Compound & Space group & Case & Functional & Result & lab value \\
\hline
TaNbPd & P4/nmm & - & DFT-PBEsol & second-order elastic constant C$_{33}$ 302.9 GPa; second-order elastic constant C$_{44}$ 67.94 GPa; Hill-averaged Poisson ratio 0.353; polycrystalline longitudinal sound velocity 4.855 km/s; transverse sound velocity v$_t$ of the polycrystalline aggregate 2.316 km/s; Debye temperature Θ$_D$ from the average sound velocity 304.3 K & - \\
post-perovskite MgGeO3 & Cmcm & Ta substituting for Mg, 1 in 6 & DFT (LDA) & calculated maximum gap around the Fermi energy 0.854 eV; calculated HOMO-LUMO gap 0.000 eV & undoped MgGeO3 (Pbca): optical gap = 5.68 eV (polycrystal, 295 K, diffuse reflectance) \\
tetragonal NiRh$_4$ & I4/m & neutral Ni$_{Rh}$ center, 30-atom cell & DFT-r2SCAN & average DOS within approximately ±0.4 eV of the Fermi level 1.511 states/eV per atom & - \\
tetragonal CHf$_2$N$_4$Ti$_3$ & I4mm & P$_{N}$ center (site 2 of 4), 1 in 20 & DFT-PBEsol & average DOS within approximately ±0.4 eV of the Fermi level 0.367 states/eV per atom & - \\
rhombohedral I$_6$Na$_2$SbTl & R3 & Mg$_{Na}$ center (site 1 of 2), 1 in 8 & DFT-PBEsol & substitution energy 1.12 eV & - \\
ZrTi2N3 & P-3m1 & C substituting for N (site 2 of 4), 1 in 24 & DFT-r2SCAN & unit cell dimension a 3.084 Å; c-axis length 15.12 Å; ⟨d⟩ from the doped site to its 6 NNs 2.127 Å; per-atom volume change ΔV/V$_0$ 0.294 % & - \\
hexagonal Fe$_6$Ge$_6$Mn(10$\bar{1}$1) slab & P6/mmm & 11.3 Å film & DFT-PBEsol & mean nearest-neighbour (NN) spacing 2.422 Å; height difference between the highest and lowest nuclei in the film 10.19 Å; shortest nearest-neighbor distance 2.299 Å & - \\
Hf2Ni3CuAl2 & P3m1 & (11-20) surface, 8.2 Å film & r2SCAN+rVV10 & average DOS within approximately ±0.2 eV of the Fermi level 0.640 states/eV per atom & - \\